Formula & Symmetry & observed & Theory & Remark & Result \\
\hline
cubic Al$_5$Er$_3$O$_{12}$ & No. 230 & - & vdW-DF3-opt2 & - & formation energy -3.5 eV per atom \\
delafossite CoO$_2$Pd & No. 166 & bulk modulus 224 GPa (3-layer polytype, powder, high-pressure XRD to 10 GPa) & revTPSS, Reuss's bound, as under hydrostatic pressure & - & bulk modulus 218 GPa \\
SeCl4 & C2/c & - & PBE+D3 & - & calculated least direct gap 2.93 eV \\
Si2ON2 & Cmc21 & - & LAK & - & bulk modulus 159 GPa \\
Ba2ZnWO6 & Fm-3m & volume 13.37 Å³/atom (diffraction) & BLYP & - & volume 14 Å³ per atom \\
tetragonal BaLa$_2$O$_5$Zn & No. 140 & - & HSE06+D3 & - & calculated least direct gap 4.93 eV \\
monoclinic K$_2$O$_3$Si & No. 14 & volume 16.80 Å³/atom (diffraction) & PET-OMat (a learned potential that was trained on PBE), at its own relaxed structure and not DFT's & - & volume 18 Å³ per atom \\
KTaO3 & Pm-3m & electronic permittivity 4.3 (single crystal, infrared reflectivity) & DFT-r2SCAN & - & electronic permittivity 4.91 \\
monoclinic Br$_3$Ga & No. 14 & Br3Ga (phase not stated): formation enthalpy -386.6 kJ/mol (298 K) & DFT-r2SCAN & - & formation energy -0.9 eV per atom \\
monoclinic B$_3$Cd$_4$O$_{10}$Y & No. 8 & - & PBE0 & - & calculated least direct gap 4.63 eV \\
Pt & - & shear modulus 64 GPa (approximate, sample dependent), Young's modulus 170 GPa (fcc, 293 K), Poisson's ratio 0.38 (polycrystal, 295 K), C11 347 GPa (cubic, single crystal, 298 K), C12 251 GPa (cubic, single crystal, 298 K) & rev-vdW-DF2 & - & isotropic shear modulus 54.8 GPa; isotropic Young's modulus 154 GPa; isotropic Poisson's ratio 0.403; elastic constant C11 323 GPa; elastic constant C12 234 GPa; elastic constant C13 234 GPa \\
delafossite AgInO$_2$ & No. 166 & band gap 1.9 eV (α, delafossite) & revTPSS & - & calculated band gap 0.2 eV \\
monoclinic Cl$_4$Ta & No. 12 & a = 11.898, b = 6.775, c = 8.145 Å (diffraction cell quoted from ICSD 402406, on the paper's own axes) & vdW-DF2 & - & lattice constant a 12.116 Å; lattice constant b 6.987 Å; lattice constant c 8.330 Å; cell angle β 131.55 degrees \\
orthorhombic Sb$_2$Se$_3$ & - & a = 11.741, b = 3.962, c = 11.585 Å (orthorhombic, 40 K, Pnma setting, powder XRD, on the paper's own axes) & OFR2 & - & lattice constant a 12.005 Å; lattice constant b 3.974 Å; lattice constant c 11.443 Å \\
CaO & - & zone-centre TO phonon 300 cm⁻¹ (infrared) & DFT (LDA) & - & TO phonon at Γ 291 cm⁻¹ \\
rock-salt VN & Fm-3m & - & DFT-HSE06 & in its own antiferromagnetic order & net magnetic moment 0.0 μB per atom \\